DFT results

According to r2SCAN+rVV10, monoclinic KN3 (space group No. 12) has a volumetric mass density of 2.12 g/cm³, an energy relative to competing phases of 24 meV/atom and a cohesive energy per atom of 4.05 eV per atom. Measurements on KN3 (I4/mcm) find a density of 2.045 g/cm³.
At the HSE06 level, orthorhombic Rb2PdC2 (space group No. 58) shows a calculated band gap E_g of 2.51 eV. Experiment gives Rb2PdC2 (P-3m1) an optical gap of 2.77 eV (at the absorption edge's inflection point, at an unstated temperature, by diffuse reflectance, on a powder).
At the r2SCAN level, Zr2PdSb3 (space group P-4m2) shows an electron-phonon resistivity at 300 K of 40.5 micro-ohm cm.
According to r2SCAN, K2Mg2Si2O7 (space group P-31m) has an optical dielectric constant of 2.80.
According to r2SCAN, Hf2Re3N2 (space group I4/mmm) has a calculated band gap E_g of 0.00 eV.
At the PBEsol level, cubic ScMgCd2 (space group No. 225) shows an e-ph-limited resistivity at 300 K, minimised over current direction of 10.11 micro-ohm cm, a ρ_max/ρ_min over crystal directions of 1.00, a phonon-limited electrical resistivity at 77 K from the Ziman formula of 1.82 micro-ohm cm, a temperature coefficient of the phonon-limited resistivity at 300 K of 0.355 % per K, an electron momentum relaxation time at 300 K (Drude model) of 18.4 fs and a DFT-PBEsol intraband plasma frequency of 5.13 eV.
At the HSE06 level, beta-Si3N4 shows a calculated min. direct gap of 6.03 eV, a volumetric mass density of 3.21 g/cm³ and an energy relative to competing phases of -511 meV/atom. Experimentally, Si3N4 (P63/m) has a density of 3200 kg/m³, or 3.2 g/cm³ (β). Experimentally, Si3N4 (Fd-3m) has a band gap of 5.05 eV.
At the r2SCAN level, LiV2O6H (space group P2/c) shows an optical dielectric constant of 5.05.